With HSE06+D3(BJ), we obtain for a neutral Se vacancy (next to 1 Mo and 2 V) in Mo3VS6Se2 in Pm (24-atom cell) (remark: doubtful: the average over energy may be far from the value at the Fermi level itself, and can even change the other way) a density of states within about 0.4 eV of the Fermi energy of 0.068 states/eV per atom. With rev-vdW-DF2, we obtain for trigonal In2BAs3 in P3m1, #156 a calculated energy gap between occupied and unoccupied states of 0.000 eV. Calculations on alpha-Zr2N2S with DFT-HSE06 yield an atomic volume of 14.4 A^3/atom. When it is measured, the volume is 14.43 Å³/atom (diffraction). With optB88-vdW, we obtain for padmaite (PdBiSe) a density of states within about 0.4 eV of the Fermi energy of 0.421 states/eV per atom. With DFT-PBEsol, we obtain for a V_Pd⁰ center (next to 8 Pd and 4 Ti) in triclinic Ti2Pd5 in P-1, #2 (in the palladium-rich limit, using a cell of 28 atoms) a ΔEf of 2.16 eV. Calculations on the (010) surface plane of orthorhombic SrSiO3 (strontium metasilicate) in Pna21, #33 (film thickness 5.6 Å) with DFT-PBEsol yield an electron affinity of 1.53 eV. Calculations on monoclinic ordered PtS1.5Se0.5 in Cm, #8 with r2SCAN+D3(BJ) yield a ΔHf of -0.50 eV per atom. Calculations on tetragonal Ta3WMo2(101) in P4/mmm, #123 (film thickness 9.1 Å) with DFT-HSE06 yield a density of states within about 0.2 eV of the Fermi energy of 0.625 states/eV per atom. With SevenNet-l3i5 (machine-learned potential), we obtain for orthorhombic ZrTi2Co3Cu6 in Fmmm, #69 a S-wave velocity of the polycrystalline material of 1.736 km/s and a Debye temperature ΘD from the average sound velocity of 250.5 K. With DFT-PBEsol, we obtain for tetragonal AuAg5(110) in P4/mmm, #123 (film thickness 8.2 Å) (remark: doubtful) a density of states within about 0.2 eV of the Fermi energy of 0.305 states/eV per atom. With DFT-HSE06, we obtain for FePdNi6 in P-6m2 a max. atomic spin moment ms of 3.447 μB. Calculations on monoclinic CsSnSb(010) in C2/m, #12 (film thickness 8.9 Å) with DFT-r2SCAN yield an E_surf of 0.29 J m-2.